Computed values

derived from perturbation theory for the dielectric response (r²SCAN) gives ScInSe2 (R-3m) a highest principal index of refraction of 3.50 and an average Born effective charge of In of 2.71 e. r²SCAN+rVV10 predicts that Ac2SnTe (I41/amd) has a bulk modulus K of 48 GPa. DFT-HSE06 gives Ge3TeSe2 (P3m1) a calculated smallest valence-to-conduction band separation at the same k-point of 0.82 eV. r²SCAN with independent particles and HSE06's gap, at 589 nm gives potassium lanthanum tungstate (C2/m) a Δn at 589 nm (for hν < direct Eg) of 0.031 and a refractive index n at 589 nm (below the direct band gap) of 2.05. r²SCAN+U predicts that CoMnV4O12 (C2/m) has a calculated energy band gap of 1.57 eV. DFT-r2SCAN predicts that B11 TiAu (P4/nmm) has a bulk modulus K of 156 GPa. r²SCAN+rVV10 predicts that Pb7SnTe8 (Fm-3m) has a frequency of the lowest-lying optical mode of 17 cm-1 and a frequency of the highest optical mode at the Γ point (LO–TO splitting included) of 120 cm-1. DFT-r2SCAN predicts that Mn3Ga2Al (P4/mmm) has a net magnetization of 0.00 μB/atom. TASK predicts that AgIn2AsSe2 (I-4m2) has a TASK-calculated energy separation between the lowest direct gap and the fundamental gap of 0.00 eV. r²SCAN+rVV10 gives Nb3B2 (P4/mbm) a crystal density of 7.90 g cm⁻³, a signed distance to the hull of all other phases (positive above) of -34 meV atom⁻¹, a cohesion energy of 7.31 eV atom⁻¹ and a Fermi-level density of states of 0.27 per eV per atom. In the lab, it shows a density of 7.99 g/cm³ (D5a, tetragonal, calculated from lattice constants, X-ray). r²SCAN, for the best-conducting or the mean polarisation gives CaAu6Bi2 (P3m1) (remark: above a zero of ε1 at 0.29 eV that is too damped to count) a lowest plasmon energy for the electric field along the most conductive direction or averaged over directions of 11.16 eV. r²SCAN+U predicts that AgVTeO6 (P-31c) has a calculated smallest valence-to-conduction band separation at the same k-point of 0.47 eV. DFT-HSE06 gives SrHfO3 (Pnma) a calculated smallest valence-to-conduction band separation at the same k-point of 5.86 eV. Experimentally, SrHfO3 (Pnma) has a band gap of 6.1 eV (film, spectroscopic ellipsometry). DFT-r2SCAN predicts that Sc3IrSi3 (Pnma) has a ΔEf of -1.04 eV atom⁻¹. DFT-r2SCAN predicts that CaSc2Te4 (C2/m) has a net magnetization of 0.00 μB/atom. Boltzmann equation in the hybrid HSE06, with Hg's mass set to 112.4 predicts that Hg3BeS4 (I-42m) (temperature: 300, mass of: Hg, mass: 112.4) has an average lattice thermal conductivity at 300 K from the Boltzmann transport equation (HSE06, mass of one element changed) of 1.52 W m⁻¹ K⁻¹, a largest eigenvalue of the κl tensor at 300 K (Peierls–Boltzmann equation, HSE06, mass of one species rescaled) of 1.56 W m⁻¹ K⁻¹, a smallest eigenvalue of κ_lat (HSE06, phonon BTE, T = 300 K, one element's mass altered) of 1.44 W m⁻¹ K⁻¹, a HSE06 BTE anisotropy factor of κ_lat (max/min over directions) at T = 300 K with the mass of one atomic species changed of 1.09, a HSE06-BTE mean phonon thermal conductivity κph at 300 K with no isotope disorder and the mass of one element substituted of 1.52 W m⁻¹ K⁻¹ and an average phonon linewidth-to-frequency ratio at 300 K from the HSE06 Boltzmann transport equation with the mass of one element altered of 5.04 %. DFT-r2SCAN gives the (011) facet of Ni7PtSi8 (P-1) (NSP calculation) a surface formation energy of 1.81 J m-2. r²SCANh gives BaTa6O16 (Amm2) an atomic volume of 13.0 Å³/atom. DFT-HSE06 gives CuCdGaS3 (Cm) a calculated energy band gap of 1.41 eV. an independent-particle absorption spectrum (r²SCAN, shifted to HSE06's gap) gives SrCa(O2)2 (C2) (gap: HSE06, wavelength: 589, thickness: 500) a calculated blueshift of the optical absorption onset from the electronic band gap of 0.55 eV, a real refractive index (589 nm) of 1.75 and a birefringence value (Δn) at λ = 589 nm of 0.188. Boltzmann equation in PET-OMat, on a structure that the potential relaxed and DFT didn't, with Li's mass set to 63.5 predicts that LiMnVO4 (Cmcm) (temperature: 300, mass of: Li, mass: 63.5) has an orientationally averaged κph at T = 300 K from the BTE with a machine-learned force field and an artificial mass for one element of 2.81 W m⁻¹ K⁻¹, a phonon thermal conductivity κph in the best heat-conducting direction at 300 K with the mass of one atomic species altered (Boltzmann transport, machine learning interatomic potential) of 3.27 W m⁻¹ K⁻¹, a smallest principal value of the MLIP-based BTE lattice thermal conductivity tensor at 300 K with the mass of one element artificially altered of 2.10 W m⁻¹ K⁻¹, a lattice thermal conductivity anisotropy ratio κ_max/κ_min at 300 K (BTE, machine-learned potential, one element's mass changed) of 1.56, an average κL at 300 K without isotope scattering (MLIP, BTE, one element's mass altered) of 2.85 W m⁻¹ K⁻¹ and an average fractional linewidth Γ/ω at T = 300 K from the ML-potential phonon BTE with a fictitious mass for one atomic species of 5.38 %. r²SCAN+rVV10 gives MgCdBr4 (R-3m) a vertical energy gap from the conduction band edge to the next band up of 1.78 eV, a smallest energy separation to the next band among states near the valence band maximum of 0.00 eV, a minimum eigenvalue of the hole effective-mass tensor of 2.29 mₑ, a hole effective mass in the heaviest direction of 26.79 mₑ, a magnitude of the exchange splitting of the valence band edge of 0.00 eV and a separation ΔE between the top valence band and the next lower band at the hole band edge of 0.00 eV. DFT-r2SCAN gives TiMo6Ru (P4/mmm) a bulk modulus K of 243 GPa. r²SCAN+rVV10 predicts that La3MgO (Pm-3m) has a bulk modulus K of 60 GPa.